First-principles data

We ran SevenNet-l3i5 (machine-learned potential) on ordered Sn0.25Si0.75 (space group Cmcm, orthorhombic) (-2.25% biaxial strain parallel to (100)) and found that its cell volume per atom is 23.1 Å³/atom.

When Nb2WB6 (space group R-3m, rhombohedral) is calculated with TPSS, the DOS within ~0.4 eV of EF is 0.387 states/eV per atom.

We ran PBEsol on ordered CdS0.5Se0.5 (space group P-4m2, tetragonal) and found that its cell volume per atom is 26.5 Å³/atom.

When Zr2SnPtSe4Te4 (space group Cm, monoclinic) is calculated with HSE06+D3(BJ), the computed VBM–CBM gap is 0.00 eV.

When SrMgAl3 (space group I-4m2, tetragonal) is calculated with PBEsol, the cell volume per atom is 23.1 Å³/atom.

We ran PBEsol on RuNiAl2 (space group Fm-3m, cubic) and found that its cell volume per atom is 12.4 Å³/atom.

When TiCuZnGa (space group Pmmm, orthorhombic) is calculated with r2SCAN+rVV10, the DOS within ~0.2 eV of EF is 0.640 states/eV per atom and the ⟨vF⟩ is 3.950 10⁵ m/s.

We ran PET-OMat-S (machine-learned potential) on Sr3CaAg6In2 (space group Pm, monoclinic) and found that its cell volume per atom is 26.7 Å³/atom.

We ran GFN1-xTB (tight binding) on CGe9Si2 (space group P3m1, trigonal) and found that its DOS within ~0.4 eV of EF is 0.172 states/eV per atom.

When Al3B2NAs4 (space group R3m) is calculated with PBEsol (remark: without LO-TO splitting), the top zone-centre optical mode is 664 cm⁻¹.

We ran HSE06 on VGeBi (space group I4mm, tetragonal) and found that its computed VBM–CBM gap is 0.00 eV.

We ran PET-OMat-S (machine-learned potential) on MoNi2Cu (space group P4/mmm, tetragonal) and found that its lowest zone-center optical phonon frequency (negative if imaginary) is 141.9 cm⁻¹.

When SrN6 (space group Fddd, orthorhombic) (pressure: 2.5 GPa) is calculated with PET-MAD-S 1.6 (machine-learned potential), the lowest zone-center optical phonon frequency (negative if imaginary) is 27.64 cm⁻¹.

When pyrochlore Lu2V2O7 (-2.4% uniaxial deformation along [110]) is calculated with r²SCAN, the DOS within ~0.4 eV of EF is 0.208 states/eV per atom, the spin polarization near EF is 99.96 %, the largest single-site spin moment (m_max) is 0.881 μB, the elastic strain energy is 5.143 meV per atom and the tension-positive uniaxial stress is -6.364 GPa. As measured, unstrained Lu2V2O7 (Fd-3m) has an ordered moment of 0.97 μB (powder, for V, 5 K, SQUID saturation moment per V).

When YInV2O8 (space group I-4, tetragonal) is calculated with r²SCAN (remark: doubtful), the CBM effective mass is 2.30 m0.

When BaSr2La (space group P4/mmm, tetragonal) is calculated with PBEsol, the elastic stiffness constant C13 is 13.92 GPa, the elastic stiffness constant C33 is 13.88 GPa, the elastic stiffness constant C44 is 15.25 GPa, the direction-averaged Drude plasma frequency is 2.144 eV, the basal-plane Drude plasma energy ħω_p is 2.313 eV and the free-carrier plasma energy in the c direction is 1.759 eV.